DFT-HSE06 gives YHf2Rh3 (space group P4/mmm) an average DOS within approximately ±0.4 eV of the Fermi level of 0.520 states/eV per atom.
DFT-PBEsol predicts that TiCu2Al4 (11-20) (space group R3m) (slab thickness = 5.6 Å) has an electron work function of 4.06 eV.
Experiment gives FeB (Pnma) a volume of 8.23 Å³/atom (300 K, diffraction). DFT-r2SCAN predicts that FeB (space group Cmcm) (remark: doubtful) has a mean atomic volume of 8.1 A^3/atom.
DFT-HSE06 predicts that Ga4B4P5TeSb2 (space group P1) (middle pair) has a theoretical largest gap near E_F of 0.902 eV and a theoretical electronic gap between occupied and empty levels of 0.000 eV.
DFT-HSE06 gives a silver-for-platinum substitution in MgPt2In (space group P4/mmm) (1 in every 16 substituted) (remark: doubtful: it includes the strain energy of another functional's geometry) an energy of substitution of 1.69 eV.
DFT-r2SCAN predicts that a neutral Si vacancy (site 2 of 6) in SnSi6 (space group C2/m) (42-atom cell, Si-rich) (remark: doubtful) has a formation energy E_f of 3.64 eV.
DFT-r2SCAN predicts that Gd6AsO8 (space group Cm) (far pair) (remark: doubtful: the cells may differ in a second way, such as a distortion that only some of them made, so their differences needn't come from the stated change) has an E_int of the pair (< 0 for attraction) of -4.841 eV.
DFT-HSE06 gives Ta5W4Cu (110) (space group P4/mmm) (slab thickness = 4.5 Å) (remark: doubtful: it includes the strain energy of another functional's geometry) a surface energy σ of 2.96 J m-2.
DD-r2SCANH gives the neutral bismuth vacancy (site 1 of 2) in Bi2InFeO6 (space group R3) (30 atoms/cell) a theoretical largest gap near E_F of 0.614 eV, a theoretical electronic gap between occupied and empty levels of 0.000 eV, a total magnetic moment per cell of 12 μ_B and a largest on-site spin moment of 4.185 μ_B.
DFT-r2SCAN predicts that TiW3 (space group Immm) has a cell length a of 3.158 Å, a b-axis lattice constant of 4.448 Å, a c-axis lattice parameter of 9.021 Å, a D_calc of 15.71 g/cc, a nearest-neighbor distance averaged over all atoms of 2.713 Å and a minimum interatomic distance of 2.708 Å.
MACE-MPA-0 (machine-learned potential) predicts that a germanium-for-gallium substitution (site 1 of 3) in Ca2Pt3InGa4 (space group C222) (1 in every 12 substituted) has an energy of substitution of 0.25 eV.
DFT-PBEsol gives Hf substituting for Sn in kesterite Cu2ZnSnSe4 (space group I-4) (1 in 4) a theoretical electronic gap between occupied and empty levels of 0.044 eV.
HISS predicts that RbLiZnO2 (100) (space group C2/m) (slab thickness = 14.3 Å) has a theoretical band-gap energy of 3.36 eV.
DFT-r2SCAN predicts that K2Mg2CuAgSe4 (space group P-1) has a bulk modulus B of 19 GPa.
DFT-HSE06 gives ScIn2AlO6 (space group C2/m) a theoretical largest gap near E_F of 3.244 eV and a theoretical electronic gap between occupied and empty levels of 3.244 eV.
DFT-PBEsol gives Ga6Sn (space group P4/nbm) a mean atomic volume of 19.4 A^3/atom.